HSE run on Zr₂Hf₂PtSe₁₀ (No. 156), uniaxially strained by +1.5% along [112̄0] finished: calculated Eg (direct) = 1.368 eV
r²SCAN run on TiRuRhAl (No. 216), -2.4% biaxial strain parallel to (110) finished: volume per atom = 13 Å^3/atom
GGA-PBEsol run on vanadium(III) fluoride (VF₃) (No. 221) finished: volume per atom = 14 Å^3/atom; vs experimental value: VF3 (R-3c): volume = 12.95 Å³/atom (diffraction)
HSE run on Ga₂AlB₂P₅ (No. 160), R3m-type order, 36% pairs of dissimilar atoms finished: calculated VBM–CBM gap = 1.5 eV
r²SCAN run on Pb₂Sc₂O₅ (No. 123), at the lattice parameters of Ba₂Sc₂O₅ finished: conduction-band effective mass = 0.29 m0
OFR2 run on Mg3Hg4Se7 (R3m), R3m order with 43% unlike pairs (remark: doubtful: it includes the strain energy of another functional's geometry) finished: energy per atom referenced to the R3m-ordered phase with 14% unlike pairs = 2.369 meV atom⁻¹
r²SCAN run on CsSnBiBr₆ (No. 162) finished: volume per atom = 41 Å^3/atom
r²SCAN run on SnPtSSe₃ (No. 6) finished: calculated VBM–CBM gap = 0.7 eV
r²SCAN run on Ti₂CrCN₂ (No. 42), under an applied pressure of 4 GPa finished: lattice parameter a = 4.216 angstrom, lattice parameter b = 4.217 angstrom, lattice parameter c = 12.59 angstrom, calculated density = 5.570 g/cm3, nearest-neighbor distance averaged over all atoms = 2.071 angstrom, shortest Ti–neighbor distance in the first coordination shell = 2.069 angstrom
AM05 run on rubidium tetrathioarsenate (Rb₃AsS₄) (No. 217) finished: directionally averaged hole effective mass (harmonic mean) = 1.967 m0
PET-OMat-S (machine-learned potential) run on FeRh2Ga3 (P4/mmm) finished: c44 = 76.82 GPa, Poisson's ratio from the Hill-averaged bulk and shear moduli = 0.308, longitudinal acoustic velocity (polycrystalline average) = 5.361 km s⁻¹, polycrystalline transverse sound velocity = 2.825 km s⁻¹, Debye temperature from elastic constants = 396.8 K
LDA run on Sn₂ZrS₄Te₂ (No. 164), under an applied pressure of 4 GPa finished: volume per atom = 22 Å^3/atom
LDA run on Cr3Si-type V₃Ge (remark: without LO-TO splitting) finished: maximum zone-center phonon frequency (no LO-TO splitting) = 284 cm^-1
r2SCAN+D3(BJ) run on C₇H₅F₂NO (No. 4), under an applied pressure of 6 GPa finished: lowest zone-centre optic mode frequency (negative when imaginary) = 83.25 cm^-1
LDA+SOC run on LuTl₃ (No. 221) (remark: doubtful) finished: near-Fermi-level density of states (DOS, window half-width ≈ 0.2 eV) = 0.496 states/eV per atom
r²SCAN run on InYPo₂ (No. 166) finished: calculated VBM–CBM gap = 0.2 eV
MS2 run on NiSi (Pmmn), +5.4% shear strain between [010] and [100] finished: near-Fermi-level density of states (DOS, window half-width ≈ 0.2 eV) = 0.263 states/eV per atom, average electron speed at the Fermi level = 5.800 10⁵ m/s
rVV10 run on 2H-molybdenum ditelluride, under biaxial strain of +1.5% in the (112̄0) plane, other dimensions fixed finished: directionally averaged hole effective mass (harmonic mean) = 1.428 m0, E_strain = 3.349 meV atom⁻¹, average in-plane stress (σxx + σyy)/2 (tensile > 0) = 1.283 GPa
r²SCAN run on Pb₂Sn₂MgS₅ (No. 160), under an applied pressure of 6 GPa finished: dilatation ΔV/V = -7.956 %
optB86b-vdW run on Co₃CuIn₄ (No. 156) (remark: doubtful: it includes the strain energy of another functional's geometry) finished: formation enthalpy = 0.4 eV/atom
GGA-PBEsol run on AgRbLi2Te2 (P4mm) finished: calculated density = 4.565 g/cm3, nearest-neighbor distance averaged over all atoms = 2.877 angstrom, lattice parameter a = 4.375 angstrom, lattice parameter c = 8.788 angstrom, ⟨d⟩ from the Ag site to its 14 NNs = 3.509 angstrom
SCAN run on Cs3RbCl4 (Im-3m) finished: formation enthalpy = -2.2 eV/atom
r²SCAN run on PbO2 (Pnma), +0.75% biaxial strain in the (010) plane finished: lattice parameter a = 8.162 angstrom, lattice parameter b = 3.501 angstrom, lattice parameter c = 5.685 angstrom, calculated density = 9.780 g/cm3, nearest-neighbor distance averaged over all atoms = 2.220 angstrom, shortest Pb–neighbor distance in the first coordination shell = 2.205 angstrom; vs experimental value: unstrained PbO2 (plattnerite (tetragonal, C4), P42/mnm): density = 9.643 g/cm³
evGW@r2SCAN run on LiAs₃O₈ (No. 12) finished: calculated Eg (direct) = 4.939 eV